Calculated properties

Task: estimate the GGA-PBEsol result for the double perovskite Ba$_2$CdTeO$_6$ (110) surface (5.9 Å film).
Answer: theoretical E$_g$ 1.05 eV
When bulk Ba2CdTeO6 (I4/m) is measured, the band gap is 3.3 eV (powder, diffuse reflectance).

Q: What does r²SCAN give for the tetragonal Sc$_2$Rh$_4$Pt$_2$B (101) surface (space group I4/mmm) (13.8 Å film)?
A: The theoretical E$_g$ is 0.00 eV.

Q: What does BLYP give for monoclinic SnSi$_8$C (space group Cm)?
A: The theoretical E$_g$ is 0.00 eV.

Q: What does HSE give for the tetragonal TaRuCu$_2$ (100) surface (space group I4/mmm) (7.3 Å film)?
A: The theoretical E$_g$ is 0.00 eV.

Q: What does vdW-DF give for the trigonal In$_2$GaN$_3$ (10$\bar{1}$0) surface (space group P$\bar{3}$m1) (11.0 Å film)?
A: The theoretical E$_g$ is 0.00 eV.

Task: estimate the HSE result for the (110) surface of W4Mo5 (space group I4/mmm) (20.0 Å film).
Answer: theoretical E$_g$ 0.00 eV

Q: What does GLLB-SC give for monoclinic Ti$_2$PtS$_4$Se$_2$ (space group Cm)?
A: The theoretical E$_g$ is 0.76 eV.

Q: What does HSEsol give for Zr3TiNi4In2Sb2 (space group C2)?
A: The theoretical E$_g$ is 0.56 eV.

Q: What does HSE give for the tetragonal TiPd$_7$ (100) surface (space group I4/mmm) (7.7 Å film)?
A: The theoretical E$_g$ is 0.00 eV.

Q: What does HSE give for Bi3TeSe3 (space group P21/m)?
A: The theoretical E$_g$ is 0.00 eV.

Task: estimate the GGA-PBEsol result for monoclinic Sr$_4$PBr$_5$ (space group C2/m).
Answer: theoretical E$_g$ 1.94 eV

Q: What does HISS give for the (100) surface of SrZnSb2 (space group I4/mmm) (10.9 Å film)?
A: The theoretical E$_g$ is 0.00 eV.

Q: What does HSE give for the cubic NbGaF$_6$ (001) surface (space group Fm$\bar{3}$m) (4.5 Å film)?
A: The theoretical E$_g$ is 5.13 eV.

Q: What does r²SCAN give for the (10-10) surface of MgYTl (space group P-62m) (6.5 Å film)?
A: The theoretical E$_g$ is 0.00 eV.

Q: What does HISS give for the tetragonal Sr$_2$Cu (101) surface (space group I4/mcm) (10.3 Å film)?
A: The theoretical E$_g$ is 0.00 eV.

Q: What does HSE give for the tetragonal Ga$_4$AlSb$_5$ (100) surface (space group I$\bar{4}$) (9.7 Å film)?
A: The theoretical E$_g$ is 1.02 eV.
In experiments on Al0.2Ga0.8Sb (alloy, F-43m), the band gap is 0.94 eV (300 K, cast ingot, p-type 8.6e17 to 2.8e18 cm-3, optical).